Calculated properties

BaZrS3 (space group C2/m, No. 12); PBEsol; lowest ω_opt(Γ) (< 0 if imaginary): 22.28 cm-1
Cd2HgZnSe4 (space group P3m1); BLYP; atomic volume: 30.3 Å³/atom
ScInPbCl6 (space group P312, No. 149), lattice parameters set to ScInPbBr6 values; r2SCANh; calculated min. direct gap: 4.615 eV
half-Heusler LiMgAs; PBEsol; atomic volume: 19.4 Å³/atom
In6N3PAs2 (space group P31m), at 6 GPa; r²SCAN; atomic volume: 19.8 Å³/atom
MgTe (space group P42/mnm, No. 136), at a pressure of 0.5 GPa; r²SCAN; calculated min. direct gap: 3.139 eV; vs expt.: MgTe (F-43m) at ambient pressure: band gap 3.6 eV
Ba2AuP (space group R3m, No. 160); MACE-MPA-0 (machine-learned potential) (remark: without LO-TO splitting); ω_max(Γ): 181 cm-1
AcScTeO6 (space group P312, No. 149); HSE06; formation enthalpy: -2.60 eV per atom
CaZn2PI3 (space group Pm); PBEsol; speed of sound (shear waves, polycrystal): 1.169 km s⁻¹; Debye temperature from elastic constants: 122.1 K
antiperovskite Ca3SnO (space group Pm-3m); r2SCAN0; atomic volume: 22.3 Å³/atom; vs expt.: volume 22.59 Å³/atom (diffraction)
Ti3SeS5 (space group R3, No. 146), lattice parameters set to Zr3SeS5 values; rVV10; calculated min. direct gap: 0.209 eV
LiMgSeI (space group R3m); SCAN0; calculated band gap Eg: 5.08 eV
CdHg3SeTe3 (space group R3m, No. 160); N12; formation enthalpy: -0.21 eV per atom
W3VCN (space group Imm2, No. 44); optB86b-vdW; density of states within about 0.2 eV of the Fermi energy: 0.408 states/eV per atom
In5B2PSb6 (space group R3m, No. 160); BEEF-vdW (remark: doubtful: it includes the strain energy of another functional's geometry); formation enthalpy: 0.22 eV per atom
HfMo2SiC4 (space group P3m1); SevenNet-l3i5 (machine-learned potential) (remark: doubtful: it relaxed to a cell whose proportions differ from the given one's by over 8%); atomic volume: 13.1 Å³/atom